{"compound": "β-K2CO3", "space_group": "C2/c", "method": "PBE", "static dielectric constant": 8.2, "experiment": "K2CO3 (P21/c): static permittivity = 4.96 (291 K, dielectric measurement at 200 kHz)"}